Computed values

Within r2SCAN+rVV10, IrAsO4 (P21/c) is found to have an average volume per atom of 10 A^3/atom. TcNi2B2 (Pmmn) was studied in r2SCAN, where its ρ equals 8.66 g/cm3, its signed distance to the hull of all other phases (positive above) equals 31 meV per atom, its atomisation energy per atom equals 5.90 eV per atom and its density of states at the Fermi energy equals 0.41 per eV per atom. Within r2SCAN, MnAlB4 (I-4m2) is found to have a formation energy from the elements of -0.1 eV per atom. Within r2SCAN+rVV10, Ca2ZrO3 (P63/mmc) is found to have an average volume per atom of 13 A^3/atom. a Zr4V3CrAs4(301) slab (P21/m) was studied in r2SCAN, where its surface energy equals 1.9 J/m2. Within r2SCAN+rVV10, LuAg3Br6 (P2/m) is found to have a ρ of 5.89 g/cm3, a signed distance to the hull of all other phases (positive above) of 10 meV per atom and an atomisation energy per atom of 3.37 eV per atom. ZrGe2N4 (P-3m1) was studied in r2SCAN, where its ρ equals 5.66 g/cm3 and its atomisation energy per atom equals 5.27 eV per atom. Rb2ZnSb2Te5 (Pnnm) was studied in HSEsol, where its average volume per atom equals 36 A^3/atom. Within r2SCAN, ScAlSiO5 (P-1) is found to have a formation energy from the elements of -3.4 eV per atom. Hf2TiNi9 (R-3m) was studied in r2SCAN, where its shear modulus of elasticity equals 95 GPa and its modulus of elasticity equals 247 GPa. Within r2SCAN+rVV10, YNiTiS5 (Pbam) is found to have a formation energy from the elements of -1.4 eV per atom. Pd3TiS4 (Pm-3n) (double counting: fixed, bands: pbesol, kelvin: 600) was studied in PBEsol+DMFT at 600 K with a fixed double counting, where its relative DMFT spectral weight of the magnetic ions at the poorer gap edge (taken as 0 for no gap or a gap set by a wide band) equals 0.00 %. Within PET-MAD, harmonic, on a structure that the potential relaxed and DFT didn't, Sc2SnSiSe6 (P-1) is found to have a frequency of the softest zone-centre optic mode with a machine-learning interatomic potential (negative when imaginary) of 47 1/cm, a maximum phonon frequency at Γ from a machine-learned interatomic potential (no NAC) of 430 1/cm, a lowest phonon frequency at cell-doubling wavevectors from a machine-learning potential (negative if imaginary) of 24 1/cm, a most negative phonon frequency (MLIP, 0 if no imaginary modes) of 0 1/cm, a phonon ω_max (MLIP) of 439 1/cm and a mean phonon frequency ⟨ω⟩ (MLIP) of 165 1/cm. Within r2SCAN, B20 RuGe (P213) is found to have a calculated direct gap E_g^dir of 0.29 eV. When it is measured, the band gap is 0.15 eV (B20 cubic, ceramic, electrical resistivity). Fe3TiN4 (I-42m) (double counting: fixed, bands: pbesol, kelvin: 600) was studied in PBEsol+DMFT at 600 K with a fixed double counting, paramagnetic, where its energy gap from paramagnetic DMFT equals 0.0 eV, its m*/m_band (DMFT) equals 1.42, its γ_DMFT per f.u. equals 19.6 mJ/(mol K²), its maximum single-axis long-lived local moment of the paramagnetic phase from DMFT equals 0.36 μB and its max. local √⟨m_z²⟩ (DMFT) equals 1.83 μB. CdFe2Te4 (I-4) was studied in HSE06, where its calculated E_g equals 1.2 eV. Within r2SCAN+U+rVV10, SnO2 (P-31m) is found to have a ρ of 7.09 g/cm3. Measurements on SnO2 (tetragonal, P42/mnm) find a density of 7 g/cm³. Within HSE06, Mg4Si2O7(OH)2·H2O (Cm) is found to have a calculated E_g of 6.2 eV. Within r2SCAN+rVV10, Mn2Sc2Se5 (R3m) is found to have a ρ of 4.74 g/cm3, a signed distance to the hull of all other phases (positive above) of 19 meV per atom and an atomisation energy per atom of 4.70 eV per atom. Within r2SCAN, Zr3C (R3) is found to have a formation energy from the elements of -0.5 eV per atom. Ba2NiRuTe6 (P2) was studied in r2SCAN (remark: the magnetic order is undecided), where its max. atomic moment equals 0.19 μB, its magnetic polarization J equals 0.00 T, its abs((N_↑ − N_↓)/(N_↑ + N_↓)) at E_F equals 1 % and its energy of the lowest non-ferromagnetic order relative to the ferromagnetic state equals 3 meV per magnetic atom. KFe2OF5 (P4/mmm) was studied in r2SCAN+U, where its average volume per atom equals 14 A^3/atom. Within r2SCAN+rVV10, ZrSnS4 (P3m1) is found to have a ρ of 4.05 g/cm3, a signed distance to the hull of all other phases (positive above) of 2 meV per atom and an atomisation energy per atom of 4.78 eV per atom. CsPbVSe4 (P21/c) was studied in HSE06, where its calculated direct gap E_g^dir equals 2.11 eV and its calculated SOC-corrected band gap equals 2.01 eV.